Computed values

Within DFT (r2SCAN), Mg2InPN4 (Pmn21) is found to have an electronic permittivity by r2SCAN of 4.69.
Within DFT-PBEsol, tetragonal CaNi2Ge2 (calcium nickel germanide) (I4/mmm) is found to have a phonon-limited resistivity at 300 K along the best direction of 15.40 μΩ cm, a ratio of the highest to the lowest resistivity by direction of 1.19, a phonon-limited resistivity at 77 K by Ziman's formula of 3.10 μΩ cm, a rise of the phonon-limited resistivity with temperature at 300 K of 0.356 % per K, a Drude lifetime of the electrons at 300 K of 10.1 fs and a plasma energy in PBEsol of 5.30 eV.
rhombohedral Sr24Ca7HgO32 (strontium calcium mercury oxide) (R3m) (nonmagnetic calculation) was studied in PBE0, where its energy of formation equals -2.73 eV per atom.
Within DFT (r2SCAN), rhombohedral Ba4BiO6 (barium bismuth oxide) (R-3c) is found to have a bulk modulus of 77 GPa.
monoclinic LaBi3Te6 (lanthanum bismuth telluride) (C2/m) was studied in hybrid DFT (HSE06), where its calculated least direct gap equals 1.24 eV and its calculated band gap with spin-orbit coupling equals 0.49 eV.
orthorhombic Ba2GaN (barium gallium nitride) (Cmcm) was studied in DFT (r2SCAN), where its energy of formation equals -0.42 eV per atom.
monoclinic Rb2PaF7 (rubidium protactinium fluoride) (C2/c) was studied in hybrid DFT (HSE06), where its calculated band gap equals 6.39 eV.
Within the study of a defect (r2SCAN, against HSE06's band edges, with one trapped carrier's self-interaction removed), interstitial H (H_i) in monoclinic indium disilicate (In2Si2O7) (C2/m) is found to have a defect's formation energy in mid-gap, under the growth that favours it of 0.18 eV.
Ag2CdGeTeS3 (Cm) was studied in r2SCAN+rVV10, where its volume equals 24.4 Å³ per atom.
Ti6Ge5 (Ibam) was studied in DFT (r2SCAN), where its shear modulus equals 93 GPa and its Young's modulus equals 228 GPa.
Within r2SCAN+D4, the (11-1) facet of monoclinic As2TeSe6 (C2/m) is found to have a surface energy of 0.20 J/m².
Within DFT (r2SCAN), the (0001) facet of rhombohedral Mg2InTaO6 (magnesium indium tantalum oxide) (R3) (remark: may be polar) is found to have a surface energy of 1.38 J/m².
tetragonal Ti6Tl2O (titanium thallium oxide) (I4/mmm) was studied in hybrid DFT (HSE06), where its calculated band gap equals 0.00 eV.
Within DFT (r2SCAN), the (001) surface of Pu2Tl3 (I4/mmm) is found to have a work function of 3.81 eV.
tetragonal Hf-Sn compound Hf3Sn (I4/mmm) was studied in r2SCAN+rVV10, where its density equals 12.62 g/cm³, its energy above competing phases equals 12 meV/atom, its cohesive energy equals 6.18 eV/atom and its states at Fermi level equals 0.55 per eV per atom.
Within an optimally tuned hybrid (PBE-based), Ca3Al2O6 (I4/mmm) is found to have a calculated excess of the least direct gap over the band gap, by the optimally tuned hybrid of 0.20 eV, a tuned share of exact exchange at short range of 31.3 % and a spread of the Wannier function that it's tuned on of 1.06 Å².
Within hybrid DFT (HSE06), rhombohedral Sm3TmO6 (samarium thulium oxide) (R-3) (remark: 4f levels left out) is found to have a calculated least direct gap of 5.61 eV and a calculated band gap with spin-orbit coupling of 5.57 eV.
Within DFT (r2SCAN), diyttrium carbide electride (R-3m) (nonmagnetic calculation) is found to have a volume of 23.2 Å³ per atom. In the lab, Y2C (R-3m) shows a volume of 22.71 Å³/atom (diffraction).
Within r2SCAN+rVV10, orthorhombic HfNbB2 (hafnium niobium boride) (Amm2) is found to have a bulk modulus of 237 GPa.
Within DFT (r2SCAN), the (11-20) facet of rhombohedral Ba3NiO4 (barium nickel oxide) (R-3c) (on: cation) (remark: with the NH3 split) is found to have an adsorption energy of NH3 on a metal or metalloid ion of -0.97 eV.
The (10-10) facet of hexagonal CaGa2P2 (calcium gallium phosphide) (P6_3/mmc) was studied in r2SCAN+rVV10, where its work function equals 3.58 eV.
Within G0W0@r2SCAN, monoclinic CsSbCl4 (C2/m) is found to have a calculated band gap by G0W0 of 5.40 eV.
Within DD-r2SCANH, α-aluminum oxyhydroxide is found to have an excess of the least direct gap over the band gap by DD-r2SCANH of 0.00 eV.
The (010) facet of orthorhombic LiCaAsO4 (Cmcm) was studied in DFT (r2SCAN), where its adsorption energy of H2O on a metal or metalloid ion equals -1.18 eV, its adsorption energy of NH3 on a metal or metalloid ion equals -1.05 eV and its adsorption energy of H2O on a metal or metalloid ion less that of NH3 equals -0.13 eV.
The (10-11) surface of K2Si (R-3m) was studied in r2SCAN+rVV10, where its surface energy equals 0.27 J/m².
Within DFT (r2SCAN), the (111) surface of Li2PdSb (F-43m) is found to have an adsorption energy of whole H2O in r2SCAN of -0.65 eV.
Interstitial H (H_i) in triclinic C4P2F12 (P-1) was studied in r2SCAN+rVV10, against HSE06's band edges, where its defect's deepest level, from the nearer band edge equals 2.13 eV, its defect's donor level, below the conduction-band bottom equals 3.85 eV, its defect's acceptor level, above the valence-band top equals 3.01 eV and its formation energy of interstitial H⁺ at the valence-band top equals -0.31 eV.
Within hybrid DFT (HSE06), body-centered cubic silver phosphate is found to have a calculated least direct gap of 1.91 eV.
K24Ag7SbF48 (P-1) was studied in hybrid DFT (HSE06), where its calculated band gap equals 1.47 eV.
The (101) surface of BaPd5As2 (Immm) was studied in RPBE, where its surface energy equals 0.58 J/m².
trigonal AgScSe2 (silver scandium selenide) (P-3m1) was studied in DFT (r2SCAN), where its calculated band gap equals 0.99 eV.
orthorhombic nickel tellurite (NiTeO3) (Pnma) was studied in r2SCAN+U+rVV10, where its energy of formation equals -1.19 eV per atom.